Calculated properties

Calculations on MgCoTe<sub>3</sub> in P2<sub>1</sub> with r2SCAN+rVV10 yield an E<sub>f</sub> of -0.5 eV per atom. With r2SCAN meta-GGA, we obtain for Sc<sub>3</sub>Ge in Cmcm a D<sub>calc</sub> of 3.87 g/cc, a decomposition energy (negative if stable) of 48 meV per atom, a crystal binding energy relative to isolated atoms of 4.56 eV per atom and a total density of states (TDOS) at E<sub>F</sub> of 0.54 per eV per atom. With the RPA on formation and cohesion (on r2SCAN's orbitals), we obtain for Y2PtAs2 in Ibam (remark: from grey As) a RPA energy of formation ΔE<sub>f</sub> of -1.33 eV per atom. Calculations on Ag<sub>2</sub>Hg<sub>2</sub>GeO<sub>5</sub> in C2 with PET-MAD, harmonic, on a structure that the potential relaxed and DFT didn't yield a minimum optical mode frequency at Γ from a machine-learning force field (MLFF, imaginary modes negative) of 55 1/cm, a highest Γ-point phonon frequency without LO-TO splitting (machine-learning potential) of 735 1/cm, a minimum phonon frequency over cell-doubling q-points with a machine-learned interatomic potential (negative values denote imaginary frequencies) of 36 1/cm, a most negative phonon frequency (MLIP, 0 if no imaginary modes) of 0 1/cm, a highest phonon wavenumber calculated with a machine-learning force field of 744 1/cm and a mean phonon frequency ⟨ω⟩ (MLIP) of 273 1/cm. With r2SCAN+U, we obtain for Cu3Ge2Os2O12 in Pn-3 a cell volume per atom of 10 Å3/atom. Calculations on MoOBr<sub>2</sub> in C2/c with r2SCAN+U+rVV10 yield a D<sub>calc</sub> of 4.36 g/cc and a decomposition energy (negative if stable) of 80 meV per atom. Calculations on VWSi2 in Immm with r2SCAN meta-GGA yield an E<sub>f</sub> of -0.2 eV per atom. Calculations on As2TeSeS in Cc with optB86b-vdW yield a cell volume per atom of 29 Å3/atom. Calculations on Mn<sub>4</sub>Ir<sub>2</sub>Zn<sub>2</sub>C in P4/mmm with r2SCAN meta-GGA yield a largest local moment of 3.02 μB, a volume magnetization μ<sub>0M</sub> of 1.35 T, a magnitude of the spin polarization at the Fermi level of 54 % and an energy of the lowest non-ferromagnetic order relative to the ferromagnetic state of 6 meV per magnetic atom. With r2SCAN meta-GGA, we obtain for TcSi<sub>3</sub> in Cmce a magnetic moment of 0.0 μB per atom. With r2SCAN meta-GGA, we obtain for Na<sub>3</sub>AcBi<sub>2</sub>Se<sub>4</sub>S<sub>2</sub> in C2/m a D<sub>calc</sub> of 5.59 g/cc, a decomposition energy (negative if stable) of 25 meV per atom and a crystal binding energy relative to isolated atoms of 3.53 eV per atom. With r2SCAN+rVV10, we obtain for LaGeP2 in P1 an E<sub>f</sub> of -0.9 eV per atom. Calculations on Ru<sub>2</sub>Ag<sub>3</sub>As<sub>5</sub> in I4/mmm with r2SCAN+rVV10 yield a cell volume per atom of 17 Å3/atom. With r2SCAN+rVV10, we obtain for the (211) surface of LiHgIn3Bi4 in P-43m an E<sub>surf</sub> of 0.5 J/m^2. Calculations on Cs<sub>2</sub>HgTe in Fm-3m with r2SCAN+rVV10 yield a D<sub>calc</sub> of 5.68 g/cc, a decomposition energy (negative if stable) of 12 meV per atom and a crystal binding energy relative to isolated atoms of 2.14 eV per atom. Calculations on VCrGe2 in P21/m with r2SCAN meta-GGA yield a magnetic moment of 0.0 μB per atom. With r2SCAN meta-GGA, we obtain for Ga5RuO4 in P-1 an E<sub>f</sub> of -1.4 eV per atom. With r2SCAN+rVV10, we obtain for FeGa2Te5 in Pmn21 a largest local moment of 3.23 μB, a volume magnetization μ<sub>0M</sub> of 0.00 T, a magnitude of the spin polarization at the Fermi level of 0.00 % and an energy of the lowest non-ferromagnetic order relative to the ferromagnetic state of -130 meV per magnetic atom. With r2SCAN meta-GGA, we obtain for Mn<sub>2</sub>GaSi in I4/mmm a largest local moment of 3.12 μB, a volume magnetization μ<sub>0M</sub> of 0.00 T, a magnitude of the spin polarization at the Fermi level of 0.00 % and an energy of the lowest non-ferromagnetic order relative to the ferromagnetic state of -99 meV per magnetic atom. With r2SCAN+U, we obtain for V<sub>4</sub>WO<sub>9</sub> in P-1 a largest local moment of 1.51 μB, a volume magnetization μ<sub>0M</sub> of 0.13 T and an energy of the lowest non-ferromagnetic order relative to the ferromagnetic state of -34 meV per magnetic atom. Calculations on barium monoferrite (BaFe2S4) in I4/m with r2SCAN meta-GGA yield a D<sub>calc</sub> of 3.90 g/cc, a decomposition energy (negative if stable) of 9 meV per atom and a crystal binding energy relative to isolated atoms of 4.48 eV per atom. With GGA-PBEsol, we obtain for the (1 0 3) surface plane of Be<sub>2</sub>Nb<sub>2</sub>O<sub>7</sub> in P-1 an E<sub>surf</sub> of 0.8 J/m^2. Calculations on MnTcF6 in Pmn21 with r2SCAN+U yield a largest local moment of 4.10 μB, a volume magnetization μ<sub>0M</sub> of 0.00 T and an energy of the lowest non-ferromagnetic order relative to the ferromagnetic state of -35.5 meV per magnetic atom. With r2SCAN+rVV10, we obtain for the (0 0 1) surface plane of Mn(SCN)<sub>2</sub> in C2/m an E<sub>surf</sub> of 0.1 J/m^2. With r2SCAN meta-GGA, we obtain for FeGaB in Cmmm a magnetic moment of 0.0 μB per atom. With r2SCAN meta-GGA, we obtain for Ni<sub>2</sub>Pd<sub>9</sub>CdTe<sub>2</sub> in P4/mmm a cell volume per atom of 17 Å3/atom. With r2SCAN meta-GGA, we obtain for TaWMn<sub>4</sub>Al<sub>4</sub>Si<sub>8</sub> in Cmmm a B<sub>0</sub> of 191 GPa. With r2SCAN with spin-orbit coupling in second variation, we obtain for Mn<sub>4</sub>BiAs<sub>2</sub> in P6<sub>3</sub>/mmc an orbital magnetic moment of the most magnetic atom (r2SCAN) of 0.047 μB. Calculations on Sr<sub>2</sub>PbHf<sub>6</sub>O<sub>16</sub> in R-3 with HSE06 hybrid DFT yield a magnetic moment of 0.0 μB per atom. Calculations on BeCrO<sub>3</sub> in Pmn2<sub>1</sub> (compare: mixture) with GGA-PBEsol yield a volume calculated with the PBEsol functional of 8.36 Å3/atom, a formation energy calculated with the PBEsol functional of -2.276 eV per atom and a PBEsol max. site moment of 1.70 μB. Calculations on Ge<sub>2</sub>SiO<sub>6</sub> in C2 with HSE06 hybrid DFT yield a cell volume per atom of 14 Å3/atom. Calculations on N<sub>2</sub>Se<sub>2</sub>SCl in Pbca with HSE06+D3 yield a cell volume per atom of 20 Å3/atom. In experiments on it, the volume is 21.30 Å³/atom (120 K, diffraction).